formula	space group	case	functional	result	measured
Si2GeN4	P21/m	-2% uniaxial strain parallel to [100]	PET-OMat-S (machine-learned potential)	energy relative to the unstrained cell 3.634 meV/atom; uniaxial stress, positive in tension -5.085 GPa	-
NbSi4C5	I-4m2	-	PBEsol	density 3.979 g/cm³; mean distance to the nearest neighbour 1.913 Å; lattice constant a 3.120 Å; lattice constant c 22.75 Å; mean distance from the Nb site to its 4 nearest neighbours 2.070 Å	-
W3Ge2Si4	Cm	+1.5% biaxial strain in the (100) plane	r2SCAN	calculated band gap 0.00 eV	-
RuWO5	Amm2	-	PBEsol	formation energy -1.62 eV per atom	-
MoP2	C2/m	-1% uniaxial strain parallel to [010]	PBEsol	calculated band gap 0.00 eV	unstrained MoP2 (orthorhombic Cmc21): band gap 0 eV (metallic, no gap)
PtIr2CoSi4	Pm	-	PBE	density of states within about 0.2 eV of the Fermi level 0.265 states/eV per atom	-
Li4SrS2Br2	P4/mmm	-	SevenNet-0+D3(BJ) (machine-learned potential)	bulk modulus 30 GPa	-
Ag3Cu3Sn2	Pmm2	+0.75% equibiaxial strain in (100)	PBE	density of states within about 0.2 eV of the Fermi level 0.292 states/eV per atom; mean in-plane stress, positive in tension 0.533 GPa	-
B2 AlPd	Pm-3m	+0.8% uniaxial strain parallel to [110]	MEAM (force field)	energy relative to the unstrained cell 0.315 meV/atom; uniaxial stress, positive in tension 0.960 GPa	-
ordered Mg0.5Zn0.5O	Pmn21	-	PBE	lattice constant a 3.299 Å; lattice constant b 11.38 Å; lattice constant c 5.227 Å; density 4.120 g/cm³; mean distance to the nearest neighbour 1.991 Å; shortest distance from O to its first shell of neighbours 1.980 Å	-
ordered Zr0.25Ti0.75Si2	C222	+1% equibiaxial strain in (001)	PET-OMAD-S (machine-learned potential)	volume 14.7 Å³ per atom	-
LaPb2TaO6	C2/m	-2.4% equibiaxial strain in (001)	r2SCAN	calculated smallest direct gap 2.427 eV	-
HfN	P63/mmc	-	PBE	lattice constant a 3.150 Å; lattice constant c 5.437 Å; density 13.68 g/cm³; mean distance to the nearest neighbour 2.271 Å; shortest distance from Hf to its first shell of neighbours 2.271 Å; longest distance from Hf to its first shell of neighbours 2.271 Å	HfN (cubic, Fm-3m): density 13.9 g/cm³
GaAl3P3As	Pmm2	-	PBE	calculated smallest direct gap 1.577 eV	-
ordered Sn0.5Si0.5O2	P63mc	-	r2SCAN+rVV10	lowest optical phonon at the zone centre (negative if imaginary) -122.7 cm⁻¹	-
CSi3	P-4m2	at 6 GPa	PBE	change in volume -4.353 %	-